First-principles data

Within rVV10, WMo2Se2Te4 (P3m1) (+2% biaxial strain in the (0001) plane) (remark: without LO-TO splitting) is found to have a maximum zone-center phonon frequency (no LO-TO splitting) of 274 cm-1.
WSrMg2O6 (C2/m, no. 12) (using the Cd2SrWO6 cell parameters) was studied in PBEsol, where its lowest optical phonon frequency at Γ (imaginary shown as negative) equals -84.82 cm-1, its mean high-frequency relative permittivity equals 4.316 and its polarization-averaged long-wavelength refractive index equals 2.078.
LaBa2S3 (P-3m1, no. 164) (using the Ca2LaS3 cell parameters) was studied in r2SCAN, where its calculated bandgap equals 0.00 eV.
Within N12, HgMgS2 (R3m, no. 160) is found to have an electron effective mass m* of 0.15 m_e.
ReTa4 (R-3m, no. 166) was studied in HSE03 (remark: without LO-TO splitting), where its maximum zone-center phonon frequency (no LO-TO splitting) equals 196 cm-1.
Ga2AgAsTe2 (I-4m2, no. 119) was studied in r2SCAN, where its frequency of the highest optical mode at Γ in the computed cell equals 248.4 cm-1.
Y2SiTe (P4/mmm, no. 123) was studied in PET-OMAD-S (machine-learned potential), where its elastic tensor component C44 equals 24.67 GPa, its Hill-averaged Poisson ratio equals 0.256, its polycrystalline longitudinal sound velocity equals 4.673 km s⁻¹, its vt (polycrystal) equals 2.675 km s⁻¹ and its θD from the mean sound velocity equals 298.5 K.
Within PBEsol+D3, pyrite-type MgO2 is found to have a calculated Eg (direct) of 3.908 eV. In the lab, MgO2 (Pa-3) shows an optical gap of 4.41 eV (nanostructure, UV-Vis absorption).